Calculated properties

Q: What does r²SCAN+rVV10 give for Sb₂SiTe₅ (space group P1)?
A: The calculated band-gap energy is 0.00 eV.

Q: What does GW (G0W0 from HSE06) give for Be₂SnSiAs₄ (space group I-4)?
A: The calculated band-gap energy is 1.66 eV.

Q: What does HSE06 hybrid DFT give for Fe2GeO5 (space group Pmc21)?
A: The calculated band-gap energy is 4.08 eV.

Q: What does r²SCAN+U give for BeMo₂O₄ (space group Ima2)?
A: The calculated band-gap energy is 1.52 eV.

Q: What does r2SCAN meta-GGA give for Ca₇LaNi₄Co₄N₈ (space group Pmm2)?
A: The calculated band-gap energy is 0.00 eV.

Q: What does HSE06 hybrid DFT give for LiPaUO₆ (space group Pbcn)?
A: The calculated band-gap energy is 3.64 eV.

Q: What does GW (G0W0 from r²SCAN) give for AgInS₂ (space group R-3m)?
A: The calculated band-gap energy is 0.84 eV.
Measurements on AgInS2 (tetragonal chalcopyrite-type) find a band gap of 1.87 eV.

Q: What does HSE06 hybrid DFT give for BaAg2SiS4 (space group I-42m)?
A: The calculated band-gap energy is 2.02 eV.
In experiments on it, the band gap is 2.2 eV (powder, diffuse reflectance).